## Ba3La4O9 (space group R-3m)
r²SCAN results
energy of formation: -3.3 eV per atom

## YSBr (space group Pmmn)
rev-vdW-DF2 results
net moment: 0.0 μB per atom

## Ca2Fe12P7 (space group P-6)
r²SCAN results
density: 5.87 g/cm³
energy above competing phases: 30 meV/atom
cohesive energy: 4.47 eV/atom
states at Fermi level: 0.46 per eV per atom

## BMe2Cl, 150 °C
PBE-D3 results
reaction energy on oxide: -0.37 eV
log10 of the selectivity for oxide: -3.22
log10 of the exposure that coats the hole, in Pa·s: 1.46
log10 of the slower surface's coated share: -2.39

## Cs2AgInCl6 double perovskite (space group Fm-3m)
r2SCAN+rVV10 results
energy of formation: -1.8 eV per atom

## La3Mg3Ni2Au (space group P-6)
r²SCAN results
net moment: 0.0 μB per atom

## Ba2Pd2In (space group C2/c), compare: mixture
LDA results
calculated band gap in LDA: 0.00 eV

## ZrBr (space group R-3m)
r2SCAN+rVV10 results
volume: 25 Å³ per atom
observed: volume = 24.86 Å³/atom (diffraction)

## LaHfRh2 (space group Cmcm)
r2SCAN+rVV10 results
net moment: 0.0 μB per atom

## AlN: AlN with 1 Ge, 1 O and 1 H added, and 1 Al and 2 N removed, structure 2189f2
PBEsol results
energy from the start: -0.58 eV

## HfP2S6 (space group R3)
HSE results
calculated band gap: 2.8 eV

## La2Tl (space group I4/mmm)
GGA-PBE results
net moment: 0.0 μB per atom